DFT results

crystal  symmetry  system  experimental value  theory  remark  theoretical band gap [eV]
hexagonal ScCo6Ge6  #191  -  -  DFT-r2SCAN  -  0.00
orthorhombic Zr4O7Te  #25  -  -  PW91  doubtful: the gap is so narrow that the bands may be crossed or inverted  0.09
orthorhombic NiAuRuAl  #47  under 9 GPa pressure  -  SCAN  -  0.00
monoclinic Sr2ZrSnO6  #12  +1.5% biaxial strain parallel to (001)  -  HSE06@PBE  -  5.38
monoclinic Zn2Ge2AsP3  #5  under 1.5 GPa pressure  -  DFT-r2SCAN  -  1.35
monoclinic SbGaSe2Te  #12  +2% biaxial strain parallel to (100)  -  r2SCAN+D3(BJ)  -  0.00
trigonal LaBiIn2O6  #164  -2.4% biaxial strain parallel to (0001)  -  PBEsol0  -  2.98
Bi2Se2Te  -  2D slab, ε_biax = +1% in plane  -  HSE06@PBE  -  1.53
trigonal RuCoNiSi6  #156  +3% biaxial strain parallel to (0001)  -  DFT-r2SCAN  -  0.00
TiCrN2  P4/mmm  -  -  DFT-PBE  -  0.00
monoclinic FeNiO2  #12  -0.5% [010] uniaxial strain  -  DFT (LDA)  -  0.00
cubic CdS  #216  in the unit cell of CdSe  unstrained CdS (sphalerite, F-43m): band gap = 2.42 eV (298 K)  GW (G₀W₀@PBE)  -  1.48
rhombohedral LaYGa2O6  #155  in the unit cell of LaYAl2O6  -  DFT-PBE  -  4.51
trigonal CaMg2Bi2  #164  +1% [1-100] uniaxial strain, lateral dimensions fixed  -  GW (G₀W₀@PBEsol)  -  0.95
monoclinic Zr3MoSi4  #6  in the unit cell of Ti3MoSi4  -  DFT-r2SCAN  -  0.00
trigonal ordered In0.75Ga0.25Se  #156  +1% biaxial strain parallel to (11-20)  -  HSE06@PBE  -  0.96
tetragonal ordered BaSe0.5S0.5  #123  +1.2% biaxial strain parallel to (001)  -  GW (G₀W₀@LDA)  -  3.14
SnSi3  P-4m2  +2.25% uniaxial strain along [110]  -  revPBE  -  0.28
FeB-type YNi  -  -  -  DFT-r2SCAN  -  0.00
orthorhombic Ca3ZnF8  #65  -  -  revPBE  -  5.86
tetragonal HfO2  #137  +2.4% [001] uniaxial strain, lateral dimensions fixed  unstrained HfO2 (phase not stated): band gap = 5.8 eV  DFT (LDA)  -  4.47
InGa2Al2Sb5  Cm  -  -  revTPSS  -  0.62
orthorhombic CsLuHf2O6  #25  -  -  HSE06@PBE  -  5.67
Ni2AuSn  P4/mmm  +3.6% biaxial strain in the (001) plane, other dimensions held  -  DFT-r2SCAN  -  0.00
cubic BaSrTi2O6  #225  under 2.5 GPa pressure  BaSrTi2O6 (alloy, Pm-3m): band gap = 3.46 eV (film, optical absorption edge)  DFT-PBE  -  1.82
rhombohedral PbSiCTe  #160  under 2 GPa pressure  -  DFT-PBE  doubtful: the gap is so narrow that the bands may be crossed or inverted  0.05
rhombohedral Y2In3N5  #166  in the unit cell of Y2Sc3N5  -  DFT-PBEsol  -  1.51
zinc-blende AlP  F-43m  +2% biaxial strain in the (001) plane  unstrained AlP (F-43m): band gap = 2.45 eV (300 K, indirect absorption edge)  GW (G₀W₀@PBE)  -  2.08
Bi8Se9  R-3m  -  -  HSE06+D3(BJ)  -  0.00
CdO  P63/mmc  -  CdO (Fm-3m): optical gap = 2.29 eV (polycrystal, direct, Burstein-shifted, electron concentration 0.9 to 1.6e20 cm-3, photocurrent quantum yield spectra)  DFT-HSE06  -  0.96
GaN  -  +0.75% biaxial strain parallel to (0001)  unstrained GaN (2H, P63mc): band gap = 3.4 eV  GW (G₀W₀@PBE)  -  2.83
trigonal MgCdSn4O6  #156  -  -  DFT-PBE  -  0.00